Calculated properties

In2SeS (#160) | GW (G₀W₀@PBE) | calculated lowest direct band-gap energy E_dir: 1.197 eV
Al3Zn2Ni5 (#123), (100) biaxial strain, ε = -1% | WC | electronic DOS in a window of about ±0.2 eV centered on the Fermi energy: 0.515 states/eV per atom
Al3GaN4 (#115), external pressure of 15 GPa | DFT (PBEsol) (remark: without LO-TO splitting) | highest-frequency Γ mode without LO–TO splitting: 872 cm-1
AuGaO3 (C2/c) | WC | calculated lowest direct band-gap energy E_dir: 1.659 eV
In4SSe5, 2D slab | DFT (PBEsol) (remark: doubtful) | hole conductivity effective mass (directional harmonic mean): 0.337 m0
Ni5Pt (#47) | SCAN | magnetization M: 0.7 μB per atom
SnSi2O6 (#21), uniaxial strain ∥ [010]: +2% | DFT (PBEsol) | strain energy: 0.940 meV/atom | σ_uniaxial (tensile > 0): 1.008 GPa
V3Na2S6Te (#189), +3.38% [0001]/[1-100] shear strain | DFT (r2SCAN) | average nearest-neighbor distance ⟨dNN⟩: 2.446 Å | minimum distance from Te to its nearest neighbors: 2.765 Å | longest Te–neighbour distance in the first coordination sphere: 2.765 Å
WAl5 (P6322) | DFT (PBE) | calculated bandgap: 0.0 eV
ZrLi2TeO6 (#146) | revTPSS | V/N: 11 Å³/atom; vs measured: volume = 10.69 Å³/atom (diffraction)
ZnCdSeTe (#156), +3% biaxial (10-10) strain at constant perpendicular cell length | DFT (PBE) | strain energy: 15.40 meV/atom | average in-plane stress (tensile positive): 2.713 GPa
Ni2GeSi (#26), [010] axis strained by -1.5%, remaining dimensions unchanged | DFT (PBE) | electronic DOS in a window of about ±0.2 eV centered on the Fermi energy: 0.288 states/eV per atom | strain energy: 1.778 meV/atom | σ_uniaxial (tensile > 0): -3.134 GPa
Li4PCl (#166), (0001) biaxial strain, ε = -1% | DFT (PBE) | calculated lowest direct band-gap energy E_dir: 0.730 eV
Bi3TeSe2 (#164) | PBE+D3(BJ) | cell length a: 4.293 Å | unit-cell edge length c: 22.87 Å | density ρ: 8.302 g/cm3 | average nearest-neighbor distance ⟨dNN⟩: 2.970 Å | minimum distance from Bi to its nearest neighbors: 2.885 Å | longest Bi–neighbour distance in the first coordination sphere: 3.386 Å; vs measured: a = 4.264, c = 23.25 Å (telluronevskite)
Li2NaKSe2 (#99) | PET-OMat-S (machine-learned potential) | V/N: 23 Å³/atom
CrMoW2C4 (#25) | DFT (PBEsol) | E_f: -0.2 eV per atom
2H delafossite GaCuO2 | HSEsol | calculated bandgap: 2.4 eV; vs measured: GaCuO2 (delafossite): optical gap = 3.6 eV (direct absorption edge)
MoSeTe (#187) | DFT-LDA | V/N: 22 Å³/atom
AlSc2YN4 (#12) | DFT-LDA | V/N: 11 Å³/atom
InScO3 (#155) | DFT-LDA | effective mass of electrons: 0.34 m0
BN (#216), external pressure of 6 GPa | revPBE | V/N: 6 Å³/atom; vs measured: BN (F-43m) at ambient pressure: volume = 5.91 Å³/atom (diffraction)
PbGeO2 (P4/nmm) | rev-vdW-DF2 | V/N: 18 Å³/atom
AuNi4Mn2Si (#166) | DFT (PBEsol) | density ρ: 9.973 g/cm3 | average nearest-neighbor distance ⟨dNN⟩: 2.380 Å | cell length a: 4.051 Å | unit-cell edge length c: 20.02 Å | Au-site bond length averaged over the 14 nearest neighbours: 2.695 Å
In3AlP2As2 (Pmm2), -3% biaxial strain in the (001) plane | DFT (PBE) | longest In–neighbour distance in the first coordination sphere: 2.629 Å | ε⊥ (normal to the (001) plane): 3.057 %